With PBE+D3(BJ), we obtain for CuSbF2Br2 (Pmn2_1, No. 31) a cell parameter a of 3.850 Å, a b of 6.647 Å, a lattice parameter c of 9.382 Å, a calculated density of 5.300 g cm⁻³ and an average nearest-neighbor distance of 2.226 Å.
With rSCAN, we obtain for Co2AgPd (P2/m) (spins ferromagnetic) a magnetic moment of 1.03 μB/atom.
Calculations on ordered AgMg0.5Hg0.5AsS3 (P1, No. 1) (+0.75% uniaxial strain along [100]) with mBJ yield an electron effective mass m* of 0.67 mₑ.
With MACE-MPA-0 (machine-learned potential), we obtain for GaP (gallium phosphide) (R-3m, No. 166) a cell volume per atom of 20.6 Å3/atom. As measured, GaP (F-43m) has a volume of 20.24 Å³/atom (diffraction).
Calculations on Zr3Sr5Si8 (C2, No. 5) with DFT (PBE) yield an average distance from the Sr site to its 7 nearest neighbors of 3.188 Å.
With DFT (r2SCAN), we obtain for ordered Mg0.5Zn0.5S (Cm, No. 8) an average distance from the S site to its 4 nearest neighbors of 2.393 Å.
With vdW-DF, we obtain for a two-dimensional crystal of InBiSnTe4 (remark: doubtful) an ionisation energy of 4.92 eV.
With DFT (PBE), we obtain for Al9ZnMnMo (P-6m2, No. 187) an average DOS within approximately ±0.4 eV of the Fermi level of 0.451 states/eV per atom, a DOS spin polarization near EF of -10.47 % and a maximum site-projected spin moment of 1.577 μ_B.
Calculations on Ni6PtFe (P4/mmm, No. 123) with WC yield a magnetic moment of 0.89 μB/atom.
With DFT (r2SCAN), we obtain for VTi2HfO8 (P-4m2, No. 115) a cell volume per atom of 11.8 Å3/atom.
With LAK, we obtain for WGeSi (Cmcm, No. 63) (+2% biaxial strain in the (010) plane) (remark: doubtful) an average DOS within approximately ±0.2 eV of the Fermi level of 0.092 states/eV per atom.
With DFT (PBEsol), we obtain for AgTi2 (I4/mmm, No. 139) (at 1.5 GPa) a cell parameter a of 2.878 Å, a lattice parameter c of 11.85 Å, a calculated density of 6.892 g cm⁻³, an average nearest-neighbor distance of 2.797 Å, a minimum distance from Ti to its nearest neighbors of 2.758 Å and a longest Ti–neighbour distance in the first coordination sphere of 2.878 Å. As measured, AgTi2 (MoSi2 type (C11b), I4/mmm) at ambient pressure has a = 2.96, c = 11.85 Å (converted to the accepted unit cell).
Calculations on Cs2GeI6 (Fm-3m, No. 225) with PW91 yield a lowest zone-center optical phonon frequency (negative if imaginary) of 23.78 cm^-1.
Calculations on ordered Na0.5Li0.5BaBi (P-62m, No. 189) with DFT (r2SCAN) (remark: doubtful: it includes the strain energy of another functional's geometry) yield a formation energy of -0.97 eV atom⁻¹.
Calculations on SbFeO3 (R3m, No. 160) (+0.75% uniaxial strain along [0001]) with DFT (PBE) yield a directionally averaged hole effective mass (harmonic mean) of 1.607 mₑ, a maximum site-projected spin moment of 3.740 μ_B, an energy relative to the unstrained structure of 0.150 meV per atom and a uniaxial normal stress (compression negative) of 0.734 GPa.
With DFT (PBEsol), we obtain for Be2KBO3F2 (R32, No. 155) (started as R32) a cell volume per atom of 11.8 Å3/atom. In the lab, it shows a volume of 11.78 Å³/atom (diffraction).